First-principles data

SrF2 (#62) | an estimate of Ce³⁺'s light (PBEsol ΔSCF and a learned potential's force constants, scaled to measurement) | predicted energy of the 5d–4f luminescence of Ce³⁺: 4.40 eV
NaLu2HF6 (P3) | an estimate of Ce³⁺'s light (PBEsol ΔSCF and a learned potential's force constants, scaled to measurement) | predicted energy of the 5d–4f luminescence of Ce³⁺: 3.63 eV